We ran vdW-DF3-opt2 on substitutional Sc on the Al site (site 1 of 5) in Ga3Al5N7P [P3m1] (1 in every 15 substituted) (remark: doubtful: it includes the strain energy of another functional's geometry) and found that its substitution energy E_sub is -0.45 eV.
We ran DFT (r2SCAN) on a neutral Ti vacancy (next to 8 Ru) in Ti5Ru4Cu [P4/m] (30-atom cell, from the pure elements) and found that its E_form is 3.52 eV.
When VCuAl [P4/nmm] is calculated with DFT (PBEsol), the minimum optical phonon frequency ω_min at the Γ point (imaginary modes negative) is 139.4 1/cm.
We ran DFT (r2SCAN) on SnSi7Ge8 [Amm2] and found that its lattice parameter a is 7.948 Å, its b is 7.942 Å and its lattice parameter c is 11.21 Å.
When MgBe3Ge4P8 [C2] is calculated with MACE-MPA-0 (machine-learned potential), the ΔEf is -0.25 eV/atom.
We ran DFT (r2SCAN) on Pb substituting for Ga (site 3 of 5) in Ga5P4Sb [Cm] (1 in 15) and found that its substitution energy E_sub is 2.32 eV.
When MnGa2Se4 [I-4] is calculated with LAK, the maximum spin magnetic moment on a single atom is 4.387 μB. As measured, MnGa2Se4 (I-4) has an ordered moment of 4.8 μB (for Mn, neutron powder diffraction at 4.2 and 3 K).
We ran PET-MAD-S 1.6 (machine-learned potential) on TiRu3Al2 [Cmmm] and found that its ΔEf is -0.78 eV/atom.
When the (110) facet of RuPtNi2Al2 [P4mm] (5.9 Å thick layer) is calculated with DFT (PBEsol), the electron work function is 4.98 eV.
When substitutional Te on the Cl site in Sb4O5Cl2 [P2_1/c] (1 in every 8 substituted) is calculated with DFT-LDA, the net μ_spin per cell is 0.999 μB and the maximum spin magnetic moment on a single atom is 0.235 μB.
When the (010) facet of La5YAs6 [C2/m] (6.4 Å thick layer) is calculated with DFT-LDA, the DOS within ~0.2 eV of EF is 0.546 states/eV per atom.
We ran WC on the (001) facet of LuPO4 [I4_1/a] (13.7 Å thick layer) and found that its computed band gap Eg is 5.14 eV. As measured, bulk LuPO4 (I41/amd) has an optical gap of 8.6 eV (host exciton creation energy).